Computed values

Formula, Space group, System, Functional, "Calculated direct gap Eg,dir [eV]", measured
V2Ca2O7, #2, [010] axis strained uniaxially by +3%, DFT-HSE06, 4.560, "unstrained V2Ca2O7 (P-1): band gap 2.67 eV (powder, UV-visible absorption edge)"
Al2ZnSrO5, #5, -, evGW@r2SCAN, 6.080, -